DFT results

DFT-HSE06 predicts that MnCd2SeTe2 (space group Imm2) (-2% biaxial strain parallel to (001)) has a maximum local spin moment of 4.465 μB.
Experimentally, Ni (Fm-3m) has a plasma energy of 4.88 eV (Drude fit by eye to infrared optical constants), a plasma energy of 4.9 eV and a product of resistivity and mean free path of 18.3 10⁻¹⁶ Ω m² (film, 295 K, by Fuchs' model, Fuchs-Sondheimer fit of resistivity against thickness). Experimentally, Ni (fcc, Fm-3m) has an ordered moment of 0.6 μB (for Ni, 0 K, neutron diffraction). DFT-PBEsol gives Ni (nickel) (alternating spin-up and spin-down (001) planes) a maximum local spin moment of 0.001 μB, a Drude ħω_p (rms average over x, y and z) of 6.552 eV, an in-plane Drude plasma frequency of 6.552 eV, an intraband plasma frequency ωp (E ∥ c) of 6.553 eV, an orientationally averaged ρλ figure of merit of 2.925 10⁻¹⁶ Ω m² and a product of resistivity and electron mean free path in the ab plane of 2.935 10⁻¹⁶ Ω m².
DFT-PBEsol predicts that MnLi2O2 (space group P-3m1) (ε_[0001] = +0.5%, uniaxial) has a maximum local spin moment of 4.419 μB, an E_strained − E_unstrained of 0.041 meV per atom and a tension-positive uniaxial stress of 0.711 GPa.
LDA (VWN) gives Cd2EuAs2 (space group P-3m1) (constrained to the BaCd2As2 lattice) a maximum local spin moment of 6.795 μB.